Computed values

formula	symmetry	case	functional	remark	result	experiment
dinickel boride (Ni<sub>2</sub>B)	I4/mcm	-	r2SCAN	-	magnetic moment per atom 0.00 μB/atom	-
Rh<sub>2</sub>CaO<sub>4</sub>	P2<sub>1</sub>/m	-	r2SCAN	-	ΔE<sub>f</sub> -1.61 eV atom⁻¹	-
PbTiO3	Fd-3m	-	r2SCAN	-	calculated density 7.48 g/cm³; energy above the lowest-energy combination of other phases 209 meV/atom; atomisation energy per atom 5.54 eV atom⁻¹; total density of states (TDOS) at E<sub>F</sub> 0.41 per eV per atom	PbTiO3 (P4mm): density 7.9 g/cm³ (single crystal)
delafossite silver cobalt oxide	R-3m	-	r²SCAN+rVV10	-	V/N 10.8 Å³/atom	-
WV	P4/nmm	-	PBE	-	ΔE<sub>f</sub> -0.06 eV atom⁻¹	-
bismuth tribromide (BiBr<sub>3</sub>)	C2/m	-	r²SCAN+rVV10	-	magnetic moment per atom 0.00 μB/atom	-
K5LiSc6Cl12F12	P21	-	r2SCAN	-	bulk modulus K 22 GPa	-
CsCl-type MgY	-	-	r2SCAN	-	V/N 27.8 Å³/atom	volume 27.20 Å³/atom (diffraction)
W<sub>2</sub>AlLiO<sub>8</sub>	C2/c	-	r2SCAN	-	theoretical bandgap 3.71 eV	-
SiO2: α-quartz with 3 Ge and 1 O added, and 3 Si removed, in charge state −2, structure 941749	-	-	r2SCAN	-	E − E<sub>initial</sub> -1.30 eV	-
zinc-blende BePo	F-43m	-	r2SCAN	-	magnetic moment per atom 0.00 μB/atom	-
Cd<sub>2</sub>Br<sub>3</sub>	P-3m1	(0001) slab	r²SCAN+rVV10	perhaps lowered by a distortion	surface energy σ 0.10 J m⁻²	-
Si–Si(O) dimer bearing H<sub>2</sub>N– (left) and –OH (right) groups and subjected to +0.5% strain	-	-	VASP (PBE, initial state)	-	ΔBE(O 1s) -0.15 eV; shift in 2p binding energy of the Si atom on the right 0.56 eV	-
yttrium oxychloride (YOCl)	R-3m	-	r²SCAN+D4	-	calculated density 4.00 g/cm³; energy above the lowest-energy combination of other phases -106 meV/atom	-
Cu4TiS4	P-43m	-	r²SCAN+rVV10	-	magnetic moment per atom 0.00 μB/atom	-
NaAlC	P4/nmm	-	r2SCAN	-	calculated density 2.60 g/cm³; energy above the lowest-energy combination of other phases 186 meV/atom; atomisation energy per atom 4.04 eV atom⁻¹	-